First-principles data

## Sr2Ag2PAs (space group P-6m2), at 3 GPa
r²SCAN results
calculated smallest direct gap: 0.490 eV

## brownmillerite In₂Sr₂O₅ (space group Ima2, No. 46)
SG4 results
calculated smallest direct gap: 0.999 eV

## orthorhombic HgMg₂STe₂ (space group Imm2, No. 44)
DD-RSH-CAM results
calculated smallest direct gap: 2.144 eV

## rhombohedral silver aluminium selenide (AgAlSe₂) (space group R3̄m, No. 166)
optB88-vdW results
calculated smallest direct gap: 1.145 eV
measured: AgAlSe2 (I-42d): band gap 2.5 eV

## monoclinic Zn₃Mg₃GeO₈ (space group C2/m, No. 12)
optB88-vdW results
calculated smallest direct gap: 2.204 eV

## ZrMo2O8 (space group P-3m1)
optB88-vdW results
remark: doubtful: it relaxed to a cell whose proportions differ from the given one's by over 8%
calculated smallest direct gap: 2.985 eV

## rhombohedral LaRbSeTe (space group R3m, No. 160), in the unit cell of CsLaSeTe
WC results
calculated smallest direct gap: 2.179 eV

## orthorhombic CFC-12 (CCl₂F₂) (space group Fdd2, No. 43), at 6 GPa
DD-r2SCANH results
calculated smallest direct gap: 9.447 eV